DFT results

- Zr2Co2Li (space group Immm): LDA (remark: doubtful: the average over energy may be far from the value at the Fermi level itself, and can even change the other way) electronic density of states near the Fermi level (within about 0.2 eV) 0.749 states/eV per atom
- Fe1 Mn3 Pt2 (space group No. 123), with the lattice vectors of Mn₃FeNi₂: r²SCAN (remark: doubtful: the run may have ended in a false, metastable or unconverged electronic or spin state) net spin moment 1.40 μB/atom
- Bi2 Li1 Na1 Te4 (space group No. 10): PBEsol (remark: doubtful) harmonic mean of the directional hole effective masses 0.463 m_e
- Cl5 Rb2 Sb1 Se1 (space group No. 107): PET-MAD-S 1.6 (machine-learned potential) stiffness matrix element C44 10.52 GPa, Poisson's ratio (Voigt–Reuss–Hill average) 0.254, longitudinal sound velocity v_l (polycrystalline) 2.740 km/s, polycrystalline shear wave velocity 1.573 km/s, Θ_D (elastic) 167.1 K
- KSeO4 (space group P-1): PBEsol V/N 17.5 Å³/atom
- Al1 Co4 Mn3 (space group No. 65): PBEsol net spin moment 1.50 μB/atom
- As3 In4 N1 (space group No. 156): r²SCAN+rVV10 electronic density of states near the Fermi level (within about 0.2 eV) 0.076 states/eV per atom
- C2CuN2Se2 (space group C2/m), at 2 GPa: rVV10 V/N 16.9 Å³/atom
- Co6 Ga4 Mn1 Mo1 (space group No. 139): r²SCAN net spin moment 0.73 μB/atom
- C1 Li2 N2 (space group No. 139), biaxially strained by +1% in the (001) plane, cell otherwise fixed: LDA (remark: without LO-TO splitting) highest Γ-point phonon frequency 2085 1/cm; vs expt.: unstrained C1 Li2 N2 (I4/mmm): highest zone-centre phonon = 2035 cm⁻¹ (powder, diffuse-reflectance FTIR)
- O5 V2 (space group No. 15), with the lattice vectors of Ta₂O₅: GW (G₀W₀@r²SCAN) calculated band gap 2.55 eV; vs expt.: unstrained O5 V2 (Pmmn): band gap = 2.17 eV
- beta-MoSi₂, -0.8% equibiaxial strain in (101̄0): r²SCAN (remark: doubtful: the gap is so narrow that the bands may be crossed or inverted) calculated band gap 0.12 eV
- Ta8Ru (space group I4/mmm), +3% biaxial strain in the (100) plane, other dimensions held: PET-OMAD-S (machine-learned potential) E(ε) − E(0) 38.47 meV/atom, average of the two in-plane principal stresses (tension taken as positive) 11.33 GPa
- C₂₀H₁₀N₂ (space group No. 2), at 2 GPa: r²SCAN+D3(BJ) lattice constant a 3.593 Å, lattice parameter b 12.21 Å, lattice parameter c 13.08 Å, density ρ 1.617 g/cm³, average nearest-neighbor distance ⟨d_NN⟩ 1.169 Å, shortest C–neighbor distance in the first coordination shell 1.078 Å; vs expt.: C20H10N2 (P-1): a = 3.79, b = 12.861, c = 13.503 Å (100 K, X-ray diffraction, on the paper's own axes)
- TiRh2Al5 (space group P2/m): MACE-MPA-0 (machine-learned potential) bulk modulus B 141 GPa
- In6 Lu1 Y1 (space group No. 123): PET-OMAD-S (machine-learned potential) formation enthalpy -0.43 eV atom⁻¹
- Ag2 Cu3 In1 (space group No. 5): optPBE-vdW V/N 15.9 Å³/atom
- Hf1 O8 Sn3 (space group No. 89): r²SCAN+SOC V/N 11.1 Å³/atom
- C16H8N2 (space group P-1), at 2 GPa: r²SCAN+D4 calculated direct gap E_g,dir 1.520 eV
- Ag1 Al5 (space group No. 123): PBEsol electronic density of states near the Fermi level (within about 0.2 eV) 0.363 states/eV per atom
- Cu1 P1 Te3 (space group No. 36), with the lattice vectors of CuAsTe₃: r²SCAN electronic density of states near the Fermi level (within about 0.2 eV) 0.252 states/eV per atom
- Mg1 Mn1 O6 Te1 (space group No. 149), at 8 GPa: mTASK (remark: not the ground state) net spin moment 0.33 μB/atom
- Cr2 Cu2 S6 Sb1 (space group No. 12), up-up-down spin configuration: HSEsol calculated band gap 0.00 eV
- Cr7 Pb1 (space group No. 139): LDA electronic density of states near the Fermi level (within about 0.2 eV) 1.058 states/eV per atom, largest on-site spin moment 0.000 μ_B